DFT results

With DFT-r2SCAN, we obtain for rhombohedral HfVP3O12 (R-3) a magnetic moment of 0.00 μB/atom.

With r2SCAN+rVV10, we obtain for trigonal BiSnTh2SrSb (P3m1) a magnetic moment of 0.00 μB/atom.

With DFT-r2SCAN, we obtain for orthorhombic ZnCdHg2S4 (P222_1) a magnetic moment of 0.00 μB/atom.

With DFT-r2SCAN, we obtain for orthorhombic AlFe2B2 (Pbam) a magnetic moment of 0.60 μB/atom. When FeAl0.5B (alloy, Cmmm) is measured, the saturation moment per atom is 0.476 μB (2 K, SQUID saturation magnetization).